compound & space group & system & functional & remark & calculated bandgap [eV] & experiment \\
\hline
InNiTi & P63/mmc, no. 194 & at the lattice parameters of TiPtIn & HSE06 & - & 0.0 & - \\
CdAg2GeS4 & I-4, no. 82 & - & HSEsol & - & 1.8 & CdAg2GeS4 (orthorhombic, Pna2_1, Pna21): band gap 2.32 eV \\
YTeF & Cmcm, no. 63 & - & HISS & - & 2.4 & - \\
RuOF & P3m1 & - & HSE06 & - & 1.0 & - \\
TiZr2GeO8 & Pmmm, no. 47 & - & SOGGA11-X & - & 5.0 & - \\
CuNi2Ru & P-6m2, no. 187 & -1.5% uniaxial deformation along [1-100] & HISS & - & 0.0 & - \\
InAgTe2 & C2, no. 5 & - & PBE0 & - & 1.2 & InAgTe2 (chalcopyrite, I-42d): band gap 0.96 eV \\
AlInZnSeS3 & P1, no. 1 & - & DD-RSH-CAM & - & 3.5 & - \\
SiC & I212121 & -0.5% biaxial strain in the (001) plane & WC & - & 0.0 & unstrained SiC (6H, P63mc): band gap 2.86 eV (300 K) \\
HfRb2Cl2I4 & C2/m, no. 12 & uniaxial strain ∥ [100]: +1%, transverse dimensions constant & HSE06 & - & 3.4 & - \\
PtIr & R-3m, no. 166 & at the lattice parameters of IrRh & HSE06 & - & 0.0 & - \\
ordered Sr0.75Ca0.25Se2 & P2, no. 3 & - & HSE06 & - & 1.5 & - \\
PbSi4C & Imm2, no. 44 & -2.4% uniaxial deformation along [010] & HSE06 & - & 0.0 & - \\
K2Na2TiTe4 & C222 & - & LDA & - & 1.2 & - \\
AlLaH6 & Fm-3m, no. 225 & - & HSE06 & - & 3.0 & - \\
Y4Te3S4 & C2/m, no. 12 & - & HISS & - & 2.4 & - \\
Sc4S & R-3m, no. 166 & under 0.5 GPa pressure & r2SCAN+D3(BJ) & - & 0.0 & - \\
cubic TaKO3 & - & - & QSGW & - & 4.6 & band gap 3.5 eV (n-type) \\
Ti3Pt3Sn2Si & P3m1 & - & DD-RSH-CAM & - & 1.1 & - \\
Au2Ti3Ta & Amm2, no. 38 & - & HISS & - & 0.0 & - \\
orthorhombic SnS & Pnma, no. 62 & biaxially strained by +3% in the (100) plane, cell otherwise fixed & evGW0@r2SCAN & doubtful: the result may owe much to the strain of another method's geometry & 1.9 & unstrained SnS (orthorhombic, Pnma): band gap 1.09 eV (300 K) \\
Cs2CdTe2 & Ibam & - & TASK & - & 3.4 & - \\
Ag2MgSrSi2 & C2/m, no. 12 & - & HISS & - & 0.0 & - \\
AlBa2Si3 & Imm2, no. 44 & at the lattice parameters of Ca2AlSi3 & HSE06 & - & 0.0 & - \\
SnAuPd & I4mm, no. 107 & - & HISS & - & 0.0 & - \\
In3PSb2 & I-4m2, no. 119 & at the lattice parameters of In3AsSb2 & GGA-PBEsol & - & 0.0 & - \\
Y2La2O4TeSe & Amm2, no. 38 & biaxially strained by +2% in the (001) plane, cell otherwise fixed & LC-ωPBE & - & 7.2 & - \\
HgCaCl2 & R-3m, no. 166 & shear strain of +3.38% between the [0001] and [11-20] directions & LC-ωPBE & - & 7.6 & - \\
MgZn3O4 & P-43m & at 6 GPa & r²SCAN & - & 1.9 & Mg0.25Zn0.75O (alloy, wurtzite, P63mc): band gap 3.8 eV (film, 300 K, optical absorption) \\
MgTe & R-3m & -3% uniaxial strain along [11-20] & r2SCAN+D3(BJ) & - & 2.5 & unstrained MgTe (phase not stated): band gap 3.49 eV \\
Co4Ag & Immm & - & GGA-PBEsol & - & 0.0 & - \\
stannite CdCu2GeSe4 & I-42m, no. 121 & - & HSE12s & - & 1.2 & band gap 1.2 eV (tetragonal stannite, single crystal, 300 K, optical absorption) \\